First-principles data

formula	symmetry	case	functional	remark	result	measured
Ti2CuIn	P4/mmm	-	SevenNet-l3i5 (machine-learned potential)	-	lowest Γ-point phonon frequency excluding acoustic modes (imaginary reported as negative) 81.11 cm⁻¹	-
CsKTa2O6	Fm-3m	-	PBEsol	-	electron effective mass m* 0.39 m_0	-
TiPd5	Cmmm	-	MACE-MPA-0 (machine-learned potential)	-	polycrystalline shear modulus in the Voigt-Reuss-Hill approximation 64.52 GPa; aggregate Young's modulus Y (VRH) 171.4 GPa; VRH Poisson's ratio 0.328; aggregate compressional wave velocity VP 4.900 km s⁻¹; transverse acoustic velocity vT in polycrystalline form 2.479 km s⁻¹; Debye characteristic temperature from elastic data 333.4 K	-
CsPd2H	Fd-3m	-	LDA	-	formation energy -0.21 eV atom⁻¹	-
Lu2NBi	P4/nmm	-	MACE-MPA-0 (machine-learned potential)	-	V/N 22.1 A^3/atom	-
ScHfRuNi	F-43m	-	MACE-MPA-0 (machine-learned potential)	-	polycrystalline shear modulus in the Voigt-Reuss-Hill approximation 57.34 GPa; aggregate Young's modulus Y (VRH) 152.8 GPa; elastic stiffness coefficient c11 225.9 GPa; elastic stiffness coefficient c12 115.4 GPa; elastic stiffness coefficient c44 58.76 GPa; VRH Poisson's ratio 0.333	-
sodium metathioantimonite (NaSbS2)	R3m	-	PBEsol	-	electron effective mass m* 0.22 m_0	-
Mg2Zn3S3Te2	R3m	-	PET-OMat-S (machine-learned potential)	-	formation energy -0.87 eV atom⁻¹	-
KAlSe2	R-3m	-	HSE06	-	theoretical E_gap 2.71 eV	-
Cu3TaS3Te	R3m	-	HSE06	without LO-TO splitting	highest optical phonon frequency at Γ 427 cm⁻¹	-
Sr2Ni2Ru2Si3Ge	C2	+0.75% biaxial strain parallel to (001)	PET-OMat-S (machine-learned potential)	-	lowest Γ-point phonon frequency excluding acoustic modes (imaginary reported as negative) 102.5 cm⁻¹	-
Cs2SeI4	I4/mmm	-2.4% biaxial strain in the (001) plane	r2SCAN	-	lattice parameter a 8.254 angstrom; cell length c 10.55 angstrom; crystallographic density Dx 3.939 g/cm^3; avg. NN distance rNN 3.145 angstrom; minimum first-shell coordination distance d_min of Se 2.829 angstrom; longest center-to-vertex distance in the Se coordination polyhedron 2.829 angstrom	-
ScNbAl4	F-43m	-	PBEsol	without LO-TO splitting	highest optical phonon frequency at Γ 525 cm⁻¹	-
ScHfSn	P4/nmm	-	HSEsol+SOC	-	DOS within ~0.2 eV of EF 0.405 states/eV per atom	-
InGa2Al3P6	Pmm2	-	PBEsol	-	lowest Γ-point phonon frequency excluding acoustic modes (imaginary reported as negative) 66.44 cm⁻¹	-
Cd4Zn2STe5	P3m1	-	PET-OMat-S+D3(BJ) (machine-learned potential)	-	V/N 30.9 A^3/atom	-
ZnSiPSb	I2_12_12_1	-	PET-OMAD-S+D3(BJ) (machine-learned potential)	-	bulk modulus 73 GPa	-
Ra2SrCaBr8	C2/m	-	r2SCAN+rVV10+SOC	-	theoretical E_gap 4.53 eV	-
MgZnSe2	P-4m2	under 4 GPa	HSE03	-	V/N 23.2 A^3/atom	-
hafnium dioxide (HfO2)	Pca2_1	-3% [010] uniaxial strain	r2SCAN	without LO-TO splitting	highest optical phonon frequency at Γ 777 cm⁻¹	unstrained HfO2 (P21/c): highest zone-centre phonon = 773 cm⁻¹ (Raman scattering)
CN	Pnnm	+2.4% biaxial strain in the (010) plane	PBEsol	-	energy relative to the unstrained structure 21.05 meV/atom; ⟨σ∥⟩ (tension positive) 22.22 GPa	-
rock-salt NbC	Fm-3m	+2.25% uniaxial strain along [111], other dimensions held	MEAM (force field)	without LO-TO splitting	highest optical phonon frequency at Γ 530 cm⁻¹	unstrained NbC (Fm-3m): zone-centre TO phonon = 17 THz (zone-centre optical mode, TO and LO not distinguished)
LiCu2VSeS3	Cm	-	mBJ	-	theoretical E_gap 1.15 eV	-
SrZn2SnSi	I4mm	lattice parameters set to SrZn2GaSi values	r2SCAN	-	DOS within ~0.2 eV of EF 0.214 states/eV per atom; intraband plasma frequency ωp (isotropic average) 4.032 eV; ħω_p,ab 4.489 eV; ħω_p,c 2.907 eV; ρ × λ (directional average) 27.53 10⁻¹⁶ Ω m²; ρλ figure of merit for basal-plane transport 23.14 10⁻¹⁶ Ω m²	-
SrBi2SnO6	R3	under 4 GPa	G0W0+BSE	-	EB of the lowest-lying direct exciton 0.406 eV; photon energy of the first optically allowed exciton resonance 4.033 eV; n(589 nm) with excitonic effects 2.516	-
TaCoNiCu	Pmmm	-	HSE12	doubtful: a missing or small moment may come from starting with too little spin, or none	DOS within ~0.2 eV of EF 0.501 states/eV per atom; ⟨vF⟩ 4.002 10⁵ m/s	-
Cs4Li4Te3S	I4mm	-	r2SCAN	doubtful	electron effective mass m* 0.74 m_0	-
rock-salt ZrC	Fm-3m	-1.5% biaxial strain in the (110) plane	MS2	-	DOS within ~0.2 eV of EF 0.140 states/eV per atom; energy relative to the unstrained structure 10.12 meV/atom; ⟨σ∥⟩ (tension positive) -8.163 GPa	-
NiCu8	I4/mmm	-	GFN1-xTB (tight binding)	-	V/N 13.7 A^3/atom	-
Cd3HgSeS2Te	Cm	-	HSE06	-	crystallographic density Dx 5.844 g/cm^3; avg. NN distance rNN 2.614 angstrom; lattice parameter a 16.00 angstrom; lattice parameter b 4.341 angstrom; cell length c 7.490 angstrom; lattice angle β of the conventional cell 117.9 degrees	-
MgScAg4	F-43m	-	PET-OMat-S (machine-learned potential)	-	formation energy -0.13 eV atom⁻¹	-
Ga2InN2As	P3m1	-	PBEsol	-	Debye characteristic temperature from elastic data 359.5 K	-